Calculations on scheelite-type SrZnF₄ (+1.5% (100) biaxial strain) with CHGNet 0.3.0 (machine-learned potential) yield an E_strain of 1.205 meV atom⁻¹ and a mean in-plane stress (negative in compression) of 0.928 GPa. With PET-MAD-S 1.6 (machine-learned potential), we obtain for FrAgSnCl₂F₄ in C2 (-0.8% (001) biaxial strain) an E_strain of 0.349 meV atom⁻¹ and a mean in-plane stress (negative in compression) of -0.282 GPa. With PBEsol+D3, we obtain for Ba₃As₂Bi in P6̄2m (remark: doubtful: it includes the strain energy of another functional's geometry) a ΔEf of -0.96 eV per atom. With PET-OMat-S (machine-learned potential), we obtain for VIr3 in Pm-3m a volume per atom of 14.1 Å3/atom. When it is measured, the volume is 13.83 Å³/atom (diffraction). Calculations on VSnSe₃Te in Cm with r²SCAN+D3(BJ) (remark: doubtful) yield a density of states N(E) averaged over approximately EF ± 0.2 eV of 0.474 states/eV per atom. With GGA-PBEsol, we obtain for SrTa₇O₉ in P4/mmm a lowest optical-branch frequency at the BZ center (negative for an imaginary mode) of 36.32 cm⁻¹. Calculations on C₂₈H₁₆N₂ in C2/c (at 1.5 gigapascals) with r²SCAN+D3(BJ) yield a volume per atom of 9.1 Å3/atom. As measured, C28H16N2 (C2/c) at ambient pressure has a volume of 10.38 Å³/atom (190 K, diffraction). Calculations on Au₂Pb₅ in R3̄m with HISS+SOC yield a density of states N(E) averaged over approximately EF ± 0.2 eV of 0.376 states/eV per atom. Calculations on Rh5Fe in P4/mmm with r²SCAN (remark: not the ground state) yield a density of states N(E) averaged over approximately EF ± 0.2 eV of 1.220 states/eV per atom, a spin polarisation of the electronic states near the Fermi level of -1.61 % and a largest on-site spin moment of 3.055 Bohr magnetons. With r²SCAN, we obtain for MgY₂SiSe₆ in R3̄ a density ρ of 4.739 g/cm³, a mean distance to the closest neighbouring atom of 2.592 Å, a unit cell dimension a of 6.969 Å, a unit cell dimension c of 17.60 Å and an average distance from the Y site to its 6 nearest neighbors of 2.869 Å. With N12, we obtain for Cu2HgTiSeTe3 in Cm a volume per atom of 27.1 Å3/atom. With r²SCAN, we obtain for ordered FeIr₂In₀.₇₅Ga₀.₂₅ in Pm3̄m a volume per atom of 14.9 Å3/atom.